crystal  symmetry  case  measured  method  volume [Å³ per atom]
Ga4AlAs5  Imm2  +2.25% uniaxial strain along [010]  -  r2SCAN meta-GGA  23.0
wurtzite mercuric sulfide  -  uniaxial [11-20] strain of -1.2%  unstrained HgS (F-43m): volume 25.05 Å³/atom (diffraction)  BLYP  28.9